| Crystal | Symmetry | Case | Functional | Remark | Result | observed |
|---|---|---|---|---|---|---|
| La₈Sb₄AsS₃ | C2/m | - | DFT (PBEsol) | - | ΔE_f -1.62 eV atom⁻¹ | - |
| CuAl2-type Ta₂Ni | - | vanadium substituting for Ni, site fraction 1/8 | DFT (r2SCAN) | - | DOS near E_F (about ±0.4 eV) 0.874 states/eV per atom | - |
| TiIrPt | P63/mmc | (10-10) surface, 11.3 Å film | optB88-vdW | - | DOS near E_F (about ±0.2 eV) 0.626 states/eV per atom | - |
| barium zinc oxide | P3₁21 | - | DFT (PBEsol) | - | calculated band gap 2.43 eV | - |
| In₇GaP₇Sb | Cm | point defect V_In⁰ (site 5 of 7), 32-atom simulation cell | MS-PBEl | doubtful: the moment doesn't fit the electron count, so bands are partly filled on this k-mesh | cell spin magnetic moment 1.998 Bohr magnetons; largest local magnetic moment (spin contribution) 0.272 Bohr magnetons | - |
| Ti2NbC | - | (100) film, about 10 Å thick (on the ordered crystal's own axes), with Hf for the outermost Ti | DFT (PBEsol) | - | average distance from each atom to its closest neighbor 2.231 Å; thickness between the outermost atoms 8.705 Å; first-neighbor distance from a substitutional site to the film's host atoms 2.186 Å | - |
| Ta4CrCo7 | Cm | close pair | DFT (PBEsol) | - | minimum Cr–Cr separation 2.354 Å | - |
| Sc₂AgAl₂ | P4/mbm | point defect Alᵢ⁰, 30-atom simulation cell | DFT-LDA | - | DOS near E_F (about ±0.4 eV) 0.647 states/eV per atom | - |
| MgZnS2 | I-42d | (110) surface, 5.9 Å film | DFT (r2SCAN) | - | electron affinity (EA) 2.93 eV | - |
| K2MnGeF6 | R-3 | (10-10) surface, 5.2 Å film | hybrid DFT (HSE06) | - | calculated band gap 3.71 eV | - |
| Fe₄Rh₅Zn | P4/mmm | (110) facet, 8.4 Å thick | DFT (PBEsol) | - | magnetic moment per atom 1.70 μB per atom | - |
| germanium(II) selenide | - | two-dimensional structure | TASK | doubtful | electron affinity (EA) 2.64 eV | - |
| thallium metaperiodate | I4₁/a | (100) facet, 8.8 Å thick | DFT-LDA | - | VBM depth below vacuum 7.18 eV | - |
| GaAlNAs | P222₁ | (110) facet, 7.1 Å thick | TM | - | electron affinity (EA) 4.20 eV | - |
| PbC₂N₂S₂ | C2/c | - | hybrid DFT (HSE06) | - | a-axis lattice constant 9.938 Å; lattice parameter b 6.562 Å; c-axis length 8.348 Å | a = 9.661, b = 6.544, c = 8.253 Å (X-ray diffraction, on the paper's own axes) |
| NbWSSe₃ | Pmn2₁ | - | DFT (r2SCAN) | doubtful: it includes the strain energy of another functional's geometry | ΔE_f -0.86 eV atom⁻¹ | - |